Computed values

With DFT-LDA, we obtain for TaGe (space group I-4m2) a DOS within ~0.2 eV of EF of 0.575 states/eV per atom and a mean carrier speed at the Fermi energy of 5.802 10⁵ m/s.
Calculations on FeCo6Pt (space group No. 123) (-1.5% biaxial strain in the (110) plane) with revPBE yield a DOS within ~0.2 eV of EF of 1.153 states/eV per atom, a spin polarisation in the vicinity of the Fermi level of -61.94 % and a largest local spin magnetic moment μ_spin of 2.486 μ_B.
With DFT-LDA, we obtain for Ba2SrIrO6 (space group Fm-3m) (remark: not the ground state) a DOS within ~0.2 eV of EF of 0.624 states/eV per atom, a spin polarisation in the vicinity of the Fermi level of 21.01 % and a largest local spin magnetic moment μ_spin of 0.890 μ_B.
Calculations on body-centered cubic V with WC yield a DOS within ~0.2 eV of EF of 1.724 states/eV per atom and a mean carrier speed at the Fermi energy of 4.068 10⁵ m/s.
With DFT (PBE), we obtain for α-NiS (space group P63/mmc) a DOS within ~0.2 eV of EF of 0.668 states/eV per atom and a mean carrier speed at the Fermi energy of 3.310 10⁵ m/s.
With AM05, we obtain for rock-salt TiC (space group No. 225) a DOS within ~0.2 eV of EF of 0.150 states/eV per atom, a mean carrier speed at the Fermi energy of 5.631 10⁵ m/s, a G_Hill of 195.5 GPa, a Young's modulus (Voigt–Reuss–Hill average) of 473.3 GPa, an elastic modulus C11 of 573.0 GPa and an elastic modulus C12 of 122.1 GPa. As measured, it has a shear modulus of 186 GPa (face centered cubic), a Young's modulus of 462 GPa (298 K), a C11 of 513 GPa (halite, single crystal) and a C12 of 113 GPa.
With rev-vdW-DF2, we obtain for Co4Al3Fe (space group P4/mmm) (+1% biaxial strain in the (100) plane) a DOS within ~0.2 eV of EF of 0.384 states/eV per atom, a spin polarisation in the vicinity of the Fermi level of 46.94 % and a largest local spin magnetic moment μ_spin of 2.781 μ_B.
Calculations on HfTiVTe6 (space group P3m1) (on the lattice of HfZrVTe6) with DFT-LDA yield a DOS within ~0.2 eV of EF of 0.569 states/eV per atom, a spin polarisation in the vicinity of the Fermi level of 29.19 % and a largest local spin magnetic moment μ_spin of 1.136 μ_B.
Calculations on HfMoN2 (space group No. 164) (+3% biaxial strain in the (0001) plane) with DFT-LDA (remark: doubtful) yield a DOS within ~0.2 eV of EF of 0.380 states/eV per atom and a mean carrier speed at the Fermi energy of 3.239 10⁵ m/s.
With MS2, we obtain for antiperovskite Ti3InC (space group Pm-3m) a DOS within ~0.2 eV of EF of 0.633 states/eV per atom.
With DFT (PBEsol), we obtain for Fe3CoMn3 (space group Cm) (+1% biaxial strain in the (100) plane) (remark: doubtful) a DOS within ~0.2 eV of EF of 1.567 states/eV per atom, a strain energy per atom of 3.014 meV atom⁻¹ and an average in-plane stress (tensile positive) of 4.636 GPa.
With LAK, we obtain for Y4Pd4GaBi (space group No. 83) (remark: doubtful) a DOS within ~0.2 eV of EF of 0.522 states/eV per atom.
With DFT-LDA, we obtain for Zn3Pt3Si2 (space group Pmmm) (at 8 GPa) (remark: doubtful: the k-mesh, or the interpolation on it, may be too coarse) a DOS within ~0.2 eV of EF of 0.273 states/eV per atom.
With DFT-LDA, we obtain for SnC (space group No. 156) a DOS within ~0.2 eV of EF of 0.234 states/eV per atom.
Calculations on Ta6AuCu (space group No. 200) with DFT-LDA yield a DOS within ~0.2 eV of EF of 1.389 states/eV per atom.
Calculations on LuYTi2O6 (space group No. 123) with DFT (PBE) yield a DOS within ~0.2 eV of EF of 0.382 states/eV per atom.
With optB86b-vdW, we obtain for RuNi2Si6 (space group No. 71) a DOS within ~0.2 eV of EF of 0.242 states/eV per atom.
Calculations on TiVGe2Si2 (space group F222) (+1.6% uniaxial strain along [100]) with DFT (r2SCAN) yield a DOS within ~0.2 eV of EF of 0.350 states/eV per atom.
Calculations on LiLaCdP2 (space group Pmmm) with DFT (r2SCAN) (remark: doubtful) yield a DOS within ~0.2 eV of EF of 0.236 states/eV per atom.
Calculations on CsLaSn2S6 (space group No. 123) with DFT-LDA yield a DOS within ~0.2 eV of EF of 0.181 states/eV per atom.
Calculations on TiPtNi2Si4 (space group No. 6) (+1.6% biaxial strain in the (001) plane) with DFT (PBEsol) yield a DOS within ~0.2 eV of EF of 0.361 states/eV per atom.
With DFT (PBE), we obtain for Ge2Si3C3Sn2 (space group No. 156) a DOS within ~0.2 eV of EF of 0.111 states/eV per atom.
Calculations on HfZr3C4 (space group No. 123) with PW91 yield a DOS within ~0.2 eV of EF of 0.143 states/eV per atom.
With DFT (r2SCAN), we obtain for VMn2Si (space group No. 225) (remark: doubtful) a DOS within ~0.2 eV of EF of 0.429 states/eV per atom, a mean carrier speed at the Fermi energy of 3.064 10⁵ m/s, a spin polarisation in the vicinity of the Fermi level of -99.24 % and a largest local spin magnetic moment μ_spin of 0.869 μ_B.
With DFT (PBE), we obtain for CoNiSi4 (space group No. 123) (+3% biaxial strain in the (001) plane, other dimensions held) a DOS within ~0.2 eV of EF of 0.203 states/eV per atom.
Calculations on LiPt6Pd (space group P4/mmm) with rSCAN yield a DOS within ~0.2 eV of EF of 0.995 states/eV per atom.
With DFT (r2SCAN), we obtain for B2 FeAl (at 2.5 GPa) a DOS within ~0.2 eV of EF of 0.998 states/eV per atom, a mean carrier speed at the Fermi energy of 3.307 10⁵ m/s, a spin polarisation in the vicinity of the Fermi level of -81.91 % and a largest local spin magnetic moment μ_spin of 0.820 μ_B. When FeAl (Pm-3m) at ambient pressure is measured, the ordered moment is 0 μB (for Fe).
Calculations on Sn4Ge3C (space group No. 215) with revTPSS (remark: doubtful) yield a DOS within ~0.2 eV of EF of 0.119 states/eV per atom.
Calculations on AlMoN2 (space group No. 166) with DFT (PBE) yield a DOS within ~0.2 eV of EF of 0.289 states/eV per atom and a mean carrier speed at the Fermi energy of 6.167 10⁵ m/s.
Calculations on Ba2TiNbO6 (space group No. 123) (-1% biaxial strain in the (001) plane) with DFT (r2SCAN) yield a DOS within ~0.2 eV of EF of 0.208 states/eV per atom.
With DFT (r2SCAN), we obtain for LiYZn4Ge4 (space group No. 99) a DOS within ~0.2 eV of EF of 0.152 states/eV per atom.
Calculations on a sheet of Ta4MoS10 (+0.8% biaxial strain in its plane) with DFT-LDA yield a DOS within ~0.2 eV of EF of 0.515 states/eV per atom.